With DFT-r2SCAN, we obtain for Sr3Zn in P4/mmm, tetragonal (+2% (001) biaxial strain) a calculated energy band gap of 0.00 eV. Calculations on HfZr3Si2Ge2 in Pm (on the lattice of HfTi3Si2Ge2) with LAK yield a calculated energy band gap of 0.00 eV. Calculations on Mg2Sc2Pd3Pt9 in Fmm2, orthorhombic with DFT-HSE06 yield a calculated energy band gap of 0.00 eV. With DFT-HSE06, we obtain for WRu2Zn in P4/mmm, tetragonal (with the lattice vectors of WCo2Zn) a calculated energy band gap of 0.00 eV. Calculations on HfNi3 in Pmmn, orthorhombic with DFT-HSE06 yield a calculated energy band gap of 0.00 eV. In the lab, unstrained TiSi2 (face-centred orthorhombic, Fddd) shows a band gap of 0 eV (a metal, no gap). With DFT-HSE06, we obtain for C54 TiSi2 ([100], [001] shear strain component = +1.5%) a calculated energy band gap of 0.00 eV. Calculations on OsCl4 in Cmmm, orthorhombic (+2% biaxial strain in (001), no Poisson relaxation) with r2SCAN+D3(BJ) yield a calculated energy band gap of 1.00 eV. Calculations on CdSr2RhO5 in Immm, orthorhombic with DFT-r2SCAN yield a calculated energy band gap of 0.00 eV. With PBEsol0, we obtain for Tl2Cu2ZrSe4 in C2/m, monoclinic a calculated energy band gap of 1.45 eV. Experimentally, unstrained YC2 (CaC2 type (C11a), body-centred tetragonal, I4/mmm) has a band gap of 0 eV (a metal, no gap). Calculations on tetragonal YC2 ([100], [001] shear strain component = +1.8%) with DFT-HSE06 yield a calculated energy band gap of 0.00 eV. Calculations on HgMg3S3Te in R3m with DFT-HSE06 yield a calculated energy band gap of 0.94 eV. Calculations on Ru6Co in R-3m, rhombohedral (at 1.5 GPa) with DFT-HSE06 yield a calculated energy band gap of 0.00 eV. Calculations on Ca2AuP in R3m, rhombohedral with LC-ωPBE+SOC yield a calculated energy band gap of 4.27 eV. Calculations on Co8Pt in I4/mmm, tetragonal (with the lattice vectors of Co8Ni) with HSE12s (remark: doubtful: it relaxed to a cell whose proportions differ from the given one's by over 8%) yield a calculated energy band gap of 0.00 eV. Measurements on unstrained Cu2ZnSnSe4 (kesterite, I-4) find a band gap of 1.0 eV (approximate value). With HSEsol, we obtain for kesterite-type Cu2ZnSnSe4 ([100], [001] shear strain component = +3%) a calculated energy band gap of 0.65 eV. With rVV10, we obtain for CH3N3O2Se in P-1, triclinic (+1.6% biaxial strain in (010), no Poisson relaxation) a calculated energy band gap of 2.85 eV. Calculations on Rb2MgBr2Cl2 in I4/mmm, tetragonal (with the lattice vectors of Cs2MgBr2Cl2) with DFT-HSE06 yield a calculated energy band gap of 5.24 eV. Calculations on SrNbPSe2 in P4/mmm, tetragonal with DFT-PBEsol yield a calculated energy band gap of 0.00 eV. With WC, we obtain for InBiSe2 in C2/c a calculated energy band gap of 0.00 eV. Calculations on C2F6Se in P21/m, monoclinic with r2SCAN0 yield a calculated energy band gap of 5.37 eV. Calculations on GaAsS4 in I-4, tetragonal (with the lattice vectors of InAsS4) with DFT-PBEsol yield a calculated energy band gap of 1.73 eV. With vdW-DF3-opt2, we obtain for Pb2HfO4 in I4/mmm, tetragonal (with the lattice vectors of Ba2HfO4) a calculated energy band gap of 1.76 eV. As measured, unstrained Cr2B (Fddd) has a band gap of 0 eV (a metal, no gap). Calculations on orthorhombic Cr2B (+1.2% (001) biaxial strain) with DFT-HSE06 yield a calculated energy band gap of 0.00 eV. With DFT (LDA), we obtain for BaReF6 in R-3 a calculated energy band gap of 1.14 eV. Calculations on Ba2SrSn3O9 in Cmmm, orthorhombic with SCAN yield a calculated energy band gap of 1.65 eV. Calculations on HgZn3S4 in P-43m (P-43m order) with DFT-HSE06 yield a calculated energy band gap of 2.38 eV. With DFT-HSE06, we obtain for ZnIn2SnP4 in Pmm2, orthorhombic a calculated energy band gap of 1.13 eV. Calculations on La2NiSe4 in Fmmm, orthorhombic with DFT-r2SCAN yield a calculated energy band gap of 0.30 eV. With v2-sregTM, we obtain for Al4NP2Sb in Pmm2, orthorhombic a calculated energy band gap of 0.00 eV. With TASK, we obtain for SbAlB2P4 in P3m1 a calculated energy band gap of 0.00 eV. With DFT-HSE06, we obtain for MgZn3S3Te in P3m1, trigonal ([0001], [1-100] shear strain component = +4.5%) a calculated energy band gap of 1.33 eV. Calculations on Ac2HfN2Se2 in I4/mmm, tetragonal with revPBE0 yield a calculated energy band gap of 2.81 eV.